Simulation summary

## Ca3NP (P63/mmc)
r²SCAN results
volume: 21 Å³ per atom
observed: Ca3NP (Pm-3m): volume = 21.16 Å³/atom (diffraction)

## orthorhombic NiCu$_3$Al$_2$ (Cmmm, No. 65)
HSE results
volume: 12 Å³ per atom